DFT results

Compound & Symmetry & Case & Method & Remark & Result & lab value \\
\hline
monoclinic Ti$_{3}$SrBa$_{2}$O$_{9}$ & Pm, #6 & - & rigid-ion Morse (force field) & doubtful & G$_{H}$ 89.53 GPa; Hill Young's modulus E$_{H}$ 227.3 GPa; VRH Poisson's ratio 0.270; longitudinal wave speed c$_{L}$ in a polycrystal 7.043 km/s; aggregate shear-wave velocity V$_{S}$ 3.956 km/s; Debye temperature from elastic constants 563.6 K & - \\
trigonal Ti$_{3}$CN$_{2}$ & P$\bar{3}$m1, #164 & +4.5% [0001]/[11$\bar{2}$0] shear strain & DFT-PBE & - & mean nearest-neighbour distance 2.093 Å; shortest bond length from C to its first coordination sphere 2.104 Å; largest C–ligand distance in the first coordination shell 2.160 Å & - \\
tetragonal TaFePb$_{2}$O$_{6}$ & P4/mmm, #123 & biaxially strained by -2% in the (100) plane & MACE-MPA-0 (machine-learned potential) & - & strain energy 10.47 meV/atom; half-trace of the in-plane stress tensor (compression negative) -6.532 GPa & - \\
SbB3N4 & Imm2 & - & PBE+D3(BJ) & - & average volume per atom 13.1 Å3/atom & - \\
In2GaAlO6 & P-6m2 & +2% biaxial strain in the (11-20) plane, other dimensions held & HSE06@PBE & - & calculated band gap E$_{g}$ 3.11 eV & - \\
C54 TiSi$_{2}$ & Fddd, #70 & under 16 GPa & RPBE & - & DOS near E$_{F}$ (about ±0.2 eV) 0.339 states/eV per atom & - \\
β-Co & - & - & AM05 & - & net magnetization 1.63 μ_B/atom & net moment = 1.75 μB/atom (extrapolated to 0 K, by extrapolation from cubic alloys) \\
H$_{4}$MgCdO$_{4}$ & - & nanosheet, +2% in-plane biaxial strain & DFT-PBEsol & - & E$_{vac}$ − E$_{VBM}$ 4.21 eV & - \\
trigonal PtKS$_{6}$I & P312, #149 & - & DFT-PBEsol & - & DOS near E$_{F}$ (about ±0.2 eV) 1.057 states/eV per atom & - \\
PtNiCuAl3 & P4mm & - & DFT-PBEsol & - & average volume per atom 13.0 Å3/atom & - \\
tetragonal VTa$_{2}$C$_{3}$ & I4/mmm, #139 & biaxially strained by +0.75% in the (001) plane & DFT-r2SCAN & - & strain along the (001) plane normal -0.309 % & - \\
trigonal Sn$_{2}$NbS$_{6}$ & P$\bar{3}$m1, #164 & under 2 GPa & rVV10 & - & (V − V$_{0}$)/V$_{0}$ -4.732 % & - \\
ordered W$_{0.5}$Mo$_{0.5}$Te$_{2}$ & - & nanosheet & SCAN & - & E$_{vac}$ − E$_{CBM}$ 3.59 eV & - \\
cubic AlAgLi$_{2}$ & Fm$\bar{3}$m, #225 & lattice parameters set to Li$_{2}$AgSn values & DFT (LDA) & - & mean nearest-neighbour distance 2.731 Å; avg. NN distance at the Al site (8 neighbors) 2.731 Å & - \\
TaS2 & - & sheet, on the lattice of TaSe2 & PW91 & - & calculated band gap E$_{g}$ 0.00 eV & - \\
Al2AsSb & R3m & +3% shear strain between [1-100] and [0001] & PBE+D3(BJ) & - & strain energy 2.197 meV/atom; τ 0.895 GPa & - \\
4H-SiC & - & under 7.5 GPa & Tersoff (force field) & without LO-TO splitting & highest Γ-point phonon frequency 1012 cm-1 & SiC (3-layer polytype, F-43m) at ambient pressure: highest zone-centre phonon = 795 cm⁻¹ (Raman) \\
orthorhombic HfGeO$_{4}$ & Cmmm, #65 & - & SevenNet-0 (machine-learned potential) & - & average volume per atom 11.2 Å3/atom & HfGeO4 (I41/a): volume = 10.34 Å³/atom (diffraction) \\
trigonal CrTlS$_{2}$O$_{8}$ & P321, #150 & - & PBE+U & - & E$_{form}$ -1.91 eV per atom & - \\
monoclinic Ni$_{4}$B$_{3}$ & - & - & vdW-DF-C09 & - & average volume per atom 8.4 Å3/atom & volume = 8.52 Å³/atom (diffraction) \\
trigonal Al$_{2}$InGaO$_{6}$ & P$\bar{3}$m1, #164 & - & MACE-MPA-0 (machine-learned potential) & - & min. optical phonon freq. at Γ (imag. as negative) 93.75 cm-1 & - \\
orthorhombic ZrGe$_{3}$O$_{8}$ & Pmmm, #47 & - & WC & doubtful: it includes the strain energy of another functional's geometry & E$_{form}$ -2.06 eV per atom & - \\
trigonal Al$_{3}$B$_{5}$As$_{8}$ & P3m1, #156 & - & r2SCAN+D3(BJ) & - & a-axis length 3.421 Å; lattice constant c 26.37 Å; density ρ 4.561 g/cm3; mean nearest-neighbour distance 2.125 Å & - \\
rhombohedral NbTaLi$_{2}$S$_{6}$ & R3, #146 & biaxially strained by +1% in the (0001) plane & HSE06@PBE & - & calculated band gap E$_{g}$ 1.81 eV & - \\